Calculated properties

| Compound | Symmetry | Theory | Remark | Enthalpy of formation [eV per atom] | expt. |
|---|---|---|---|---|---|
| ordered Sn0.25Ge0.625Si0.125 | P3m1, trigonal | PBE | doubtful: it includes the strain energy of another functional's geometry | 0.09 | - |
| NaTl-type LiGa | - | LDA | - | -0.39 | formation enthalpy -0.36 eV per atom (by direct reaction calorimetry) |
| ordered Na0.5Li0.5Br | P4/mmm, tetragonal | LDA | - | -1.79 | - |
| rock-salt tin monophosphide | - | LDA | doubtful: it includes the strain energy of another functional's geometry | -0.07 | - |
| CaRuO3 | Cmcm | r²SCAN | - | -2.04 | - |
| sodium thallium manganese fluoride NaTl2MnF6 | I4/mmm, tetragonal | PBE+U | - | -2.58 | - |
| lithium ruthenium cobalt oxide LiRu4Co3O12 | Im-3, cubic | PBE+U | - | -1.42 | - |
| sodium metatantalate (NaTaO3) | R-3, rhombohedral | PBE | doubtful: it includes the strain energy of another functional's geometry | -2.72 | NaTaO3 (orthorhombic perovskite, Pnma): formation enthalpy -1378 kJ/mol (powder, 298 K, oxide melt solution calorimetry with thermochemical cycle) |
| terbium nickel bismuth antimonide Tb3Ni2Bi2Sb | P6_3/mmc, hexagonal | PBE | - | -0.69 | - |
| ordered Nb1.5Ta1.5Al | R32, rhombohedral | LDA | doubtful: it includes the strain energy of another functional's geometry | -0.14 | - |
| intermetallic Ru3Pt2Ni3 | P4mm, tetragonal | PBE | doubtful: it includes the strain energy of another functional's geometry | 0.03 | - |
| intermetallic Dy2V12AlSn11 | P-6m2, hexagonal | PBE | - | -0.22 | - |
| Pb4SnS5 | I4/mmm | revTPSS | - | -0.54 | - |
| InAsS2 | P-6m2 | PBEsol | - | 0.03 | - |
| lithium cesium tungstate (CsLiWO4) | I-4, tetragonal | r²SCAN | - | -2.43 | - |
| lithium aluminum hafnium oxide LiAlHf2O6 | Pmm2, orthorhombic | PBEsol | doubtful: it includes the strain energy of another functional's geometry | -2.96 | - |
| copper cadmium nitride Cu2Cd2N | P4/mmm, tetragonal | PBEsol | doubtful: it relaxed to a cell whose proportions differ from the given one's by over 8% | 0.30 | - |
| TaGeSi | Fdd2 | r²SCAN | - | -0.26 | - |
| protactinium mononitride (PaN) | Fm-3m, cubic | r²SCAN | - | -1.79 | - |
| Ga2YB3As6 | P3m1 | LDA | - | 0.07 | - |
| chromium vanadium silicide Cr3VSi4 | R3, rhombohedral | PBE | - | -0.33 | - |
| ordered Sc0.5Ga0.5N | R-3m, rhombohedral | LDA | doubtful: it includes the strain energy of another functional's geometry | -1.52 | - |
| BeHg2Zn2O5 | C2/m | AM05 | - | -0.99 | - |
| rubidium tantalate (RbTaO3) | R3m, rhombohedral | r2SCAN+D3(BJ)-ATM | - | -2.87 | - |
| indium scandium oxide InScO3 | R-3c, rhombohedral | PBEsol | - | -2.49 | - |
| LiAlF4 | R-3m | PBE | - | -3.06 | - |
| barium lead hafnium oxide BaPbHf2O6 | P4/mmm, tetragonal | PBEsol | - | -3.06 | - |
| PbSiAs2 | R3m, rhombohedral | rev-vdW-DF2 | - | 0.13 | - |
| CaMgS2 | P4/mmm | LDA | - | -2.01 | - |
| gallium aluminum antimonide Ga2AlSb3 | P3m1, trigonal | PBEsol | - | -0.13 | - |
| sodium lithium copper sulfide NaLiCu2S2 | Immm, orthorhombic | MACE-MPA-0 (machine-learned potential) | - | -0.66 | - |
| intermetallic EuPtAl9 | P6_3/mmc, hexagonal | PBE+U | - | -0.36 | - |